Calculated properties

- C18H8N4O2 [C2/m], at 6 GPa: r²SCAN+D3(BJ) volume 8.0 Å³/atom; vs experimental value: C18H8N4O2 (C2/m) at ambient pressure: volume = 10.04 Å³/atom (296 K, diffraction)
- ordered TaPtSi0.5Ge0.5 [Pm]: MACE-MPA-0 (machine-learned potential) (remark: without LO-TO splitting) highest zone-center phonon frequency 331 cm-1
- Pd6CuAuIn2 [P-1], -1.6% biaxial strain in the (001) plane: r2SCAN volume 15.5 Å³/atom
- Dy2RePt3Si4 [P-4m2]: HSE06 volume 17.0 Å³/atom
- NaNbWO6 [P-42_1m], +1% biaxial strain in the (001) plane, other dimensions held: evGW0@r²SCAN calculated smallest direct gap 4.148 eV
- Ca3HfTiMnO9 [P3m1]: PBEsol calculated band gap 1.37 eV
- tetragonal CHN, at 1 GPa: rVV10 (remark: doubtful: two programs disagree under rVV10) mean electron effective mass 0.99 m_e
- Al7PAs2Sb4 [R3m], at 6 GPa: HSE06 lattice constant a 4.078 Å, lattice constant c 70.31 Å, density 4.215 g/cm³, mean distance to the nearest neighbour 2.461 Å, shortest distance from Al to its first shell of neighbours 2.322 Å, longest distance from Al to its first shell of neighbours 2.595 Å
- SrGe2I6 [C2/m]: r²SCAN+rVV10 mean electron effective mass 0.47 m_e
- C6H6N2O2Se [P-1]: rVV10 mean electron effective mass 2.34 m_e
- Ti5Pt [Cmmm]: PBEsol formation energy -0.36 eV/atom
- PtNb2S4Se2 [C2/m], -2.4% biaxial strain in the (010) plane: rVV10 density of states within about 0.2 eV of the Fermi level 0.186 states/eV per atom, energy relative to the unstrained cell 9.163 meV/atom, mean in-plane stress, positive in tension -3.100 GPa
- AgIn2Cl7 [R-3m]: r2SCAN mean electron effective mass 0.27 m_e
- layered LiCrO2 [R-3m], +1.6% uniaxial strain along [0001]: PBEsol (remark: not the ground state; doubtful) hole mass (harmonic mean over directions) 3.695 m_e
- SrMnSi [P4/nmm]: PBEsol+SOC net magnetic moment 0.68 μB/atom
- WRu6Si5 [Cmmm]: PET-OMat-S (machine-learned potential) bulk modulus 244 GPa
- Rb2MoBr5I [I4mm]: r2SCAN lattice constant a 7.464 Å, lattice constant c 11.29 Å, density 4.190 g/cm³, mean distance to the nearest neighbour 2.837 Å
- Ge3Si3N8 [R3]: r2SCAN mean electron effective mass 0.36 m_e
- LaNa2BiS4 [P-1]: HSE06 calculated band gap 3.11 eV
- Zr3Ir2PdAl3 [P-62m]: PET-OMat-S (machine-learned potential) formation energy -0.89 eV/atom
- C10H12Cl2AuN4O2 [P-1]: PBEsol (remark: doubtful: a missing or small moment may come from starting with too little spin, or none) calculated band gap 0.00 eV
- C4S6 [P21/c]: r²SCAN+D3(BJ) formation energy 0.20 eV/atom
- RbKSe5 [Cm]: r²SCANh calculated band gap 1.38 eV
- Zr2MnIr2CuAl2 [Fmm2]: GAM density of states within about 0.4 eV of the Fermi level 0.631 states/eV per atom